Calculated properties

[BLYP] Sn7Ir2Ca (I4/mmm, no. 139): computed band gap = 0.0 eV
[PBEsol] Ti3GeN2 (P63/mmc), -2.25% biaxial strain in the (11-20) plane, other dimensions held: computed band gap = 0.0 eV
[HSE12] kesterite-type ZnCu2GeTe4, uniaxially strained by +1% along [001]: computed band gap = 0.8 eV
[GW (G0W0 from HSE06)] MnCsSb (P4/nmm, no. 129): computed band gap = 1.3 eV
[PBEsol+D3(BJ)] Sr4Te3S (Pm-3m, no. 221), uniaxially strained by -1% along [001]: computed band gap = 1.7 eV
[PBEsol] CoRh (C2/m, no. 12): computed band gap = 0.0 eV
[r2SCAN] Pd2B (Pnnm, no. 58), under biaxial strain of +1.5% in the (001) plane: computed band gap = 0.0 eV
[HISS] NbHfSe4 (P-3m1, no. 164): computed band gap = 0.0 eV
[r²SCAN+rVV10] C6H6BrN (P2_1/m, no. 11), P = 3 GPa: computed band gap = 3.8 eV
[SOGGA11-X] C12H10P2Te2 (P1, no. 1), P = 2 GPa: computed band gap = 2.8 eV
[LDA] Ga5P3As2 (C2, no. 5), under biaxial strain of -3% in the (010) plane: computed band gap = 1.1 eV [experiment: unstrained GaAs0.4P0.6 (alloy, F-43m): band gap 2.1 eV (300 K)]
[WC] In2Sc2YN5 (R3m, no. 160): computed band gap = 1.1 eV
[HSE06] Bi4S2SeTe3 (Imm2, no. 44): computed band gap = 0.0 eV
[HSE06] HfIn2SiO7 (Cm, no. 8), uniaxially strained by +0.8% along [001]: computed band gap = 4.5 eV
[PBEsol] VNbB2 (P2_1/m, no. 11), P21/m ordered phase, 40% dissimilar pairs: computed band gap = 0.0 eV
[MN15-L] 1T-SiTe2 (P-3m1), +1.2% uniaxial strain along [1-100]: computed band gap = 0.0 eV
[HSE06] Zn5Hg3S6Se2 (P3m1, no. 156), (0001) biaxial strain, ε∥ = +1.6%, ε⊥ = 0: computed band gap = 0.8 eV
[DD-RSH-CAM] antiperovskite Li3SeH, under biaxial strain of +1% in the (111) plane: computed band gap = 5.0 eV
[HSE06] Y3Li4Ge4 (Immm): computed band gap = 0.0 eV
[HSE06] Al2Tl2SeS3 (C2/m, no. 12): computed band gap = 2.8 eV
[LAK] PtRhFeV (Pmmm, no. 47) (remark: doubtful): computed band gap = 0.0 eV
[TASK] Pd3Na2O4 (Immm, no. 71): computed band gap = 0.6 eV
[LDA] Bi4S2TeSeCl4 (Cm): computed band gap = 1.1 eV
[evGW@r²SCAN] HgPbSSe (P3m1, no. 156): computed band gap = 1.0 eV